| crystal | symmetry | functional | mean atomic volume [Å^3/atom] | measured |
|---|---|---|---|---|
| tetragonal Heusler Rh₂FeSn | - | r2SCAN+rVV10 | 14.8 | - |
| brownmillerite Sr₂Co₂O₅ | Ima2 | BLYP | 13.8 | volume = 13.36 Å³/atom (diffraction) |
| half-Heusler HfPtSn | - | optB88-vdW | 21.6 | volume = 20.94 Å³/atom (diffraction) |
| MgAl2O4 spinel | Fd-3m | PBE+D3 | 9.5 | volume = 9.87 Å³/atom (diffraction) |
| alpha-SeO₂ | - | HSE06 | 15.6 | volume = 14.75 Å³/atom (286 K, diffraction) |
| rock-salt NaCl | Fm-3m | PBEsol | 22.0 | volume = 22.42 Å³/atom (295 K, diffraction) |
| beta-PdH | - | BLYP | 9.4 | volume = 8.52 Å³/atom (diffraction) |
| beta-SrCN₂ | - | optB86b-vdW | 17.0 | volume = 17.12 Å³/atom (293 K, diffraction) |